Simulation summary

formula  space group  system  measured  method  remark  result
FeCoPdNi  Pmmm  -  -  GGA-PBEsol  -  average DOS within approximately ±0.2 eV of the Fermi level 0.730 states/eV per atom; ⟨vF⟩ 3.447 10⁵ m/s; spin polarization near the Fermi level -60.51 %; maximum atom-resolved spin moment 2.858 μB
MgCdSSe  P3m1  biaxially strained by -1.6% in the (10-10) plane  -  AM05  -  volume 25.6 Å3/atom
CrFeO3  R-3  -  -  PBE+U  -  heat of formation -2.03 eV atom⁻¹
BiSbSTe2  R3m  +1.2% biaxial strain in the (0001) plane  -  DFT-LDA  -  calculated band-gap energy 0.45 eV
MgZn3O4  P-4m2  +4.5% uniaxial strain parallel to [110]  -  GGA-PBEsol  without LO-TO splitting  ω_max(Γ) 578 cm-1
purple plague (AuAl2)  Fm-3m  -0.5% uniaxial strain parallel to [111]  -  optB88-vdW  -  average DOS within approximately ±0.2 eV of the Fermi level 0.312 states/eV per atom; ⟨vF⟩ 10.98 10⁵ m/s; strain-induced change in total energy 0.206 meV atom⁻¹; applied uniaxial stress (σ > 0 for tension) -0.675 GPa
InNaO  P4/mmm  -  -  SevenNet-l3i5 (machine-learned potential)  -  heat of formation -0.89 eV atom⁻¹
RuNiAl2  P4/mmm  -  -  WC  -  heat of formation -0.70 eV atom⁻¹
Ge3Br2I4  P-3m1  +2% biaxial strain in (0001), no Poisson relaxation  -  HSE06@PBE  -  calculated minimum direct band gap 2.041 eV
BaCaAu2Si2  Pmm2  -  -  GGA-PBE  -  average DOS within approximately ±0.2 eV of the Fermi level 0.581 states/eV per atom
BaO6BrCl  Cc  +2.4% biaxial strain in the (010) plane  -  HSE06@PBE  -  calculated band-gap energy 5.73 eV
2H-AlP  -  +2% biaxial strain in (0001), no Poisson relaxation  -  GGA-PBEsol  -  strain-induced change in total energy 10.39 meV atom⁻¹; average of the two in-plane principal stresses (tension taken as positive) 3.928 GPa
Cd5Zn3SSe7  R3m  biaxially strained by -2.4% in the (0001) plane  -  GGA-PBEsol  -  volume 24.8 Å3/atom
LiNbO3-type MgTiO3  R3c  -  -  GGA-PBE  doubtful  harmonic mean of the directional hole effective masses 1.905 m0
Cd2InAl3O8  Cm  biaxially strained by +1.5% in the (001) plane  -  MACE-MPA-0 (machine-learned potential)  -  strain-induced change in total energy 3.606 meV atom⁻¹; average of the two in-plane principal stresses (tension taken as positive) 3.246 GPa
cubic PbTiO3  Pm-3m  -  -  GGA-PBEsol  -  harmonic mean of the directional hole effective masses 0.416 m0
Cd5S4Se  R3m  at 6 GPa  -  Stillinger-Weber (force field)  -  volume 23.2 Å3/atom
BaLuO2I  Cmcm  -  -  HSE06 hybrid DFT  -  calculated minimum direct band gap 4.151 eV
SiGe5N8  Pm  +2.25% shear strain between [010] and [001]  -  vdW-DF-cx  -  calculated band-gap energy 2.57 eV
Ga4Cl7  R-3m  under an applied pressure of 4 GPa  -  r2SCAN meta-GGA  -  CBM effective mass 0.58 m0
MoSe2  -  sheet, +1% uniaxial strain along a shortest lattice vector, other dimensions held  -  GGA-PBE  -  average nearest-neighbor distance ⟨dNN⟩ 2.540 angstrom; vertical distance between the top and bottom atoms 3.328 angstrom; d_min(Se–first shell) 2.540 angstrom; distance from Se to its farthest first-shell neighbor 2.547 angstrom
WMoSe4  P-6m2  biaxially strained by -0.8% in the (0001) plane  unstrained WMoSe4 (alloy, P63/mmc): smallest direct gap 1.56 eV (optical absorption at room temperature)  GGA-PBEsol  -  calculated minimum direct band gap 1.419 eV
MgCd3Se2Te2  P3m1  -  -  PET-OMat-S (machine-learned potential)  -  heat of formation -0.65 eV atom⁻¹
In2GaAlO6  R3  -  -  PBE+D3  -  calculated band-gap energy 1.85 eV
InGaAlP3  Cm  -  -  PET-OMAD-S+D3(BJ) (machine-learned potential)  without LO-TO splitting  ω_max(Γ) 434 cm-1
Si6Ge5Sn  Cm  applied [010]–[100] shear of +1.5%  -  GGA-PBE  -  average nearest-neighbor distance ⟨dNN⟩ 2.413 angstrom; d_min(Sn–first shell) 2.547 angstrom; distance from Sn to its farthest first-shell neighbor 2.642 angstrom
In5Sn  R32  biaxially strained by -2% in the (0001) plane  -  PBE+SOC  doubtful: the k-mesh, or the interpolation on it, may be too coarse  average DOS within approximately ±0.2 eV of the Fermi level 0.548 states/eV per atom
TiYAl2O6  P-3m1  +2.25% shear strain between [1-100] and [0001]  -  WC  -  calculated band-gap energy 0.00 eV
Cd3SSe2  R3  biaxially strained by +2% in the (0001) plane  -  GGA-PBEsol  -  volume 27.6 Å3/atom
TlAlPAs  P3m1  -  -  PET-OMAD-S (machine-learned potential)  without LO-TO splitting  ω_max(Γ) 370 cm-1
Sn3Ge5S4Se4  -  2D sheet  -  HSE06 hybrid DFT  -  calculated band-gap energy 1.01 eV
NiSbS  P2_13  biaxially strained by +1.6% in the (001) plane  -  MACE-MPA-0 (machine-learned potential)  -  strain-induced change in total energy 5.827 meV atom⁻¹; average of the two in-plane principal stresses (tension taken as positive) 3.175 GPa